When C1 O3 Sr1 (Pnma) is measured, the highest zone-centre phonon is 1546 cm⁻¹ (298 K, Raman spectroscopy). C1 O3 Sr1 [R3m, no. 160] was studied in PBEsol+D3(BJ) (remark: without LO-TO splitting), where its maximum zone-center phonon frequency (no LO-TO splitting) equals 1439 cm⁻¹. Within PET-OMAD-S (machine-learned potential), SnPbGe4 [Imm2] (+2.25% shear strain between [010] and [100]) (remark: without LO-TO splitting) is found to have a maximum zone-center phonon frequency (no LO-TO splitting) of 260 cm⁻¹.